First-principles data

orthorhombic V2Te2O9 in Fdd2, No. 43
functional: HSE06
computed smallest valence-to-conduction band separation at the same k-point: 3.59 eV
computed energy gap including spin-orbit interaction: 3.59 eV
computed direct gap E_g,dir with spin-orbit coupling included: 3.59 eV
measured: optical gap 2.0 eV (roughly, from the cutoff near 620 nm, at an unstated temperature, by optical transmission, on a single crystal), band gap 2.0 eV (single crystal, absorption edge)

monoclinic KLiHgSe2 in C2/m, No. 12
functional: HSE06
computed smallest valence-to-conduction band separation at the same k-point: 1.62 eV
computed energy gap including spin-orbit interaction: 1.53 eV
computed direct gap E_g,dir with spin-orbit coupling included: 1.53 eV

tetragonal CsH4F5 in I4_1/a, No. 88
functional: HSE06
computed smallest valence-to-conduction band separation at the same k-point: 9.66 eV
computed energy gap including spin-orbit interaction: 9.54 eV

monoclinic Rb2Si2O5 in C2/c, No. 15
functional: HSE06
computed smallest valence-to-conduction band separation at the same k-point: 5.78 eV
computed energy gap including spin-orbit interaction: 5.78 eV

trigonal Sr3Mn2ZrO9 in P-3m1, No. 164
functional: HSE06
computed smallest valence-to-conduction band separation at the same k-point: 3.32 eV

triclinic C32H22F10N2O6 in P-1, No. 2
functional: HSE06
computed smallest valence-to-conduction band separation at the same k-point: 3.57 eV
computed energy gap including spin-orbit interaction: 3.54 eV

cubic KAg3HfS4 in P-43m, No. 215
functional: r2SCAN+rVV10
computed smallest valence-to-conduction band separation at the same k-point: 2.27 eV
computed energy gap including spin-orbit interaction: 1.60 eV

Mn3(PO4)2 in P21/c
functional: r2SCAN+U
computed smallest valence-to-conduction band separation at the same k-point: 3.57 eV